First-principles data

With r²SCAN, we obtain for Na substituting for Zn in Cu2ZnSnS4 [I-4] (1 in 4) an a of 5.418 Å, a lattice constant c of 11.01 Å, a mean distance between the dopant and its 4 nearest neighbours of 2.575 Å and a lattice volume change on a per-atom basis of 1.883 %.
With HSE, we obtain for SiSn [P2/m] a DOS near EF (about ±0.4 eV) of 0.068 states/eV per atom.
With r²SCAN, we obtain for the (100) surface of Ca6AuAg [I4/mmm] (7.8 Å film) a mean distance to the closest neighbouring atom of 3.248 Å, a film thickness t from the outermost nuclear positions of 5.448 Å and a smallest interatomic separation of 2.956 Å.
With rMS-RPBEl, we obtain for tetragonal perovskite monostrontium ruthenate [I4/mcm] a DOS near EF (about ±0.4 eV) of 0.340 states/eV per atom, a DOS spin polarization near EF of -52.03 % and a highest spin moment of any atom of 1.385 μB. In experiments on SrRuO3 (Pnma), the ordered moment is 1.4 μB (for Ru, neutron powder diffraction).